- KRu3O6 (space group P-1): r2SCAN site magnetic moment (max.) 0.34 μB, magnetisation μ0M 0.00 T
- Cs2TlMnCl6 (space group R-3m): PBE+U site magnetic moment (max.) 4.37 μB, magnetisation μ0M 0.00 T, magnitude of the spin polarization at the Fermi level 0.0 %, energy change from FM to the most stable non-FM ordering -19 meV per magnetic atom
- ZrCoGe (space group Pnma): r2SCAN site magnetic moment (max.) 1.18 μB, magnetisation μ0M 0.00 T, magnitude of the spin polarization at the Fermi level 0.0 %, energy change from FM to the most stable non-FM ordering -10 meV per magnetic atom
- Eu2CdAs2 (space group Cmc2_1): r2SCAN site magnetic moment (max.) 6.86 μB, magnetisation μ0M 1.20 T, magnitude of the spin polarization at the Fermi level 99 %, energy change from FM to the most stable non-FM ordering 8 meV per magnetic atom; vs experimental value: ordered moment 7 μB (single crystal, for Eu, 1.8 K, magnetization saturated at about 3 T)